[DFT-PBEsol] MgInAlTe₄ (I4̄), under uniaxial strain of +1% in the [100] direction: volume = 33 Å³/atom
[r²SCAN+rVV10+SOC] ScGa₄AlN₆ (P3m1): formation energy = -1.0 eV/atom
[DFT-PBEsol] GaSiIO6 (P312): electron effective mass = 0.50 m_e
[DFT-HSE06] W3S8O (Cmmm), at 2 GPa: density of states within about 0.4 eV of the Fermi level = 0.348 states/eV per atom
[HSE06+D3] chlorogermane (GeH₃Cl) (Cmc2₁): lattice constant a = 7.231 Å, lattice constant b = 5.605 Å, lattice constant c = 8.401 Å, density = 2.167 g/cm³, mean distance to the nearest neighbour = 1.651 Å, shortest distance from H to its first shell of neighbours = 1.515 Å
[MACE-MPA-0 (machine-learned potential)] RbKAgNbO4 (I-4): formation energy = -1.9 eV/atom
[mTASK] InGaTe₅ (Cmc2₁) (remark: doubtful): hole mass (harmonic mean over directions) = 0.383 m_e
[GW (G0W0 from r²SCAN)] KRhTe₂ (P3̄m1): calculated band gap = 1.3 eV
[r²SCAN+SOC] PdCuS₂ (Pmna): formation energy = -0.4 eV/atom
[PET-OMAD-S (machine-learned potential)] CdSnAsSb (Cm): volume = 31 Å³/atom
[DFT-r2SCAN] MgGeZn₂S₄ (Pmm2): volume = 25 Å³/atom
[DFT-PBEsol] MgAu₃B (Pm3̄m): formation energy = 0.0 eV/atom
[DFT (LDA)] SrGa2H2 (P-3m1): density of states within about 0.2 eV of the Fermi level = 0.048 states/eV per atom
[r²SCAN-L] Mg₂Cu₃P (R3̄m): volume = 14 Å³/atom
[DFT-PBEsol] V₆CuAg₃ (Amm2): volume = 14 Å³/atom
[evGW@r²SCAN] 2H-tungsten diselenide: calculated band gap = 1.4 eV [measured: band gap = 1.2 eV (2H)]
[DFT-r2SCAN] BaAu₂SnO₂Se₂ (C2): volume = 26 Å³/atom
[DFT-r2SCAN] ScAl₂N₃ (P3m1), 4 GPa (remark: without LO-TO splitting): highest zone-center phonon = 810 cm-1
[DFT-PBEsol] LiScSTe (P3m1) (remark: doubtful): static dielectric constant = 16
[SevenNet-0 (machine-learned potential)] ordered MnFeHf₀.₅Zr₀.₅Si₂ (C222), sheared by +1.8% between the [010] and [001] axes (remark: doubtful: it relaxed to a cell whose proportions differ from the given one's by over 8%): energy relative to the unstrained cell = 0.842 meV/atom, shear stress = 1.071 GPa
[DFT-r2SCAN] VPd (P4/mmm): resistivity times mean free path, ρλ (in the basal plane) = 7.002 10⁻¹⁶ Ω m², resistivity times mean free path, ρλ (along c) = 7.539 10⁻¹⁶ Ω m²
[DFT-r2SCAN] PtGe2 (Pnnm), +1.2% uniaxial strain along [001]: lowest optical phonon at the zone centre (negative if imaginary) = 80.51 cm⁻¹
[DFT (LDA)] KZnAs (P4/nmm): formation energy = -0.5 eV/atom
[vdW-DF2] CuCdZnO₃ (P3̄m1): density of states within about 0.4 eV of the Fermi level = 0.441 states/eV per atom, spin polarisation near the Fermi level = -66.45 %, largest spin moment on one atom = 0.545 μB